Computed values

formula  symmetry  case  method  result  measured
Se2 Zr1  -  two-dimensional crystal  PBEsol  lattice parameter along the a axis 3.740 Å; ⟨dNN⟩ 2.676 Å; thickness between the outermost atoms 3.161 Å  -
Sc3InGa2N6  Cm  -  PBEsol  lattice parameter along the a axis 16.12 Å; b-axis lattice constant 3.150 Å; cell parameter along the c axis 5.418 Å; crystal density 6.065 g/cc; ⟨dNN⟩ 2.171 Å; conventional unit-cell parameter β 109.6 deg  -
Ge1 Si1 W1  Cm, #8  (001) plane strained biaxially by +2%  PBE  lattice parameter along the a axis 13.01 Å; b-axis lattice constant 3.353 Å; cell parameter along the c axis 8.101 Å; crystal density 10.48 g/cc; ⟨dNN⟩ 2.647 Å; shortest W nearest-neighbour distance 2.649 Å  -
orthorhombic AgF2  -  -2% uniaxial deformation along [100]  r2SCAN+D3(BJ)  lattice parameter along the a axis 5.094 Å; b-axis lattice constant 5.679 Å; cell parameter along the c axis 5.626 Å; crystal density 5.953 g/cc; ⟨dNN⟩ 2.087 Å; shortest F nearest-neighbour distance 2.087 Å  AgF2 (orthorhombic Pbca): a = 5.568, b = 5.831, c = 5.101 Å (single crystal, single-crystal X-ray diffraction, on the paper's own axes); unstrained AgF2 (Pbca): density = 5.942 g/cm³ (293 K)
GeS  -  sheet  PBEsol  lattice parameter along the a axis 3.748 Å; ⟨dNN⟩ 2.379 Å; thickness between the outermost atoms 2.411 Å  -
ordered Ga0.25Al0.75Sb  P-4m2, #115  -  LDA  lattice parameter along the a axis 4.328 Å; cell parameter along the c axis 12.20 Å; crystal density 4.635 g/cc; ⟨dNN⟩ 2.645 Å  -
B2 Co1 Fe1  P21/m, #11  (100) plane strained biaxially by -3%  PBEsol  lattice parameter along the a axis 4.042 Å; b-axis lattice constant 2.912 Å; cell parameter along the c axis 5.026 Å; crystal density 7.657 g/cc; ⟨dNN⟩ 1.924 Å; shortest Co nearest-neighbour distance 2.049 Å  -
Dy1 Mn1 Si3  Cmmm, #65  -  PBE  lattice parameter along the a axis 3.925 Å; b-axis lattice constant 21.90 Å; cell parameter along the c axis 3.969 Å  -
ordered PtGe0.125Si0.875  Pm, #6  (001) plane strained biaxially by +1.2%  PBE  lattice parameter along the a axis 6.096 Å; b-axis lattice constant 3.680 Å; cell parameter along the c axis 11.25 Å; crystal density 12.04 g/cc; ⟨dNN⟩ 2.440 Å; shortest Si nearest-neighbour distance 2.420 Å  -
Ge1 Mg1 N2  R-3m, #166  -0.8% uniaxial deformation along [0001]  PBE  lattice parameter along the a axis 2.994 Å; cell parameter along the c axis 14.91 Å; crystal density 5.376 g/cc; ⟨dNN⟩ 2.095 Å; shortest N nearest-neighbour distance 2.058 Å; distance from N to its farthest first-shell neighbor 2.205 Å  unstrained Ge1 Mg1 N2 (Pna21): density = 4.41 g/cm³ (X-ray density, X-ray powder diffraction)
Pd1 S2  Pbca, #61  -  PBE+D3(BJ)  lattice parameter along the a axis 5.521 Å; b-axis lattice constant 5.586 Å; cell parameter along the c axis 7.082 Å; crystal density 5.186 g/cc; ⟨dNN⟩ 2.170 Å; shortest S nearest-neighbour distance 2.086 Å  a = 5.46, b = 5.541, c = 7.531 Å (diffraction, on the paper's own axes), density = 4.71 g/cm³ (orthorhombic)
Ag1 Ba1 Na1 Se4 Sn1  C2, #5  under an applied pressure of 2 GPa  PBE  lattice parameter along the a axis 10.48 Å; b-axis lattice constant 8.165 Å; cell parameter along the c axis 7.423 Å; crystal density 5.182 g/cc; ⟨dNN⟩ 2.705 Å  -
Al6 Co1 Rh3 Ru2  Pmmm, #47  -  PBE  lattice parameter along the a axis 3.000 Å; b-axis lattice constant 4.199 Å; cell parameter along the c axis 12.60 Å; crystal density 7.655 g/cc; ⟨dNN⟩ 2.558 Å; shortest Rh nearest-neighbour distance 2.519 Å  -
Bi2Sb2S3Te3  Cm  +1.5% uniaxial strain along [010]  PBE+D3(BJ)  lattice parameter along the a axis 19.31 Å; b-axis lattice constant 4.204 Å; cell parameter along the c axis 7.143 Å; crystal density 6.580 g/cc; ⟨dNN⟩ 2.827 Å; shortest Bi nearest-neighbour distance 2.751 Å  -
La1 P2 Pd2  I4/mmm, #139  (001) plane strained biaxially by +1.2%  PBEsol  lattice parameter along the a axis 4.206 Å; cell parameter along the c axis 9.764 Å; crystal density 7.953 g/cc; ⟨dNN⟩ 2.530 Å; shortest Pd nearest-neighbour distance 2.479 Å; distance from Pd to its farthest first-shell neighbor 2.479 Å  unstrained La1 P2 Pd2 (I4/mmm): a = 4.188, c = 9.857 Å
Zr4HfO10  Immm  at 3 GPa  r2SCAN  lattice parameter along the a axis 3.581 Å; b-axis lattice constant 5.064 Å; cell parameter along the c axis 17.90 Å; crystal density 7.195 g/cc; ⟨dNN⟩ 2.189 Å; shortest Zr nearest-neighbour distance 2.193 Å  -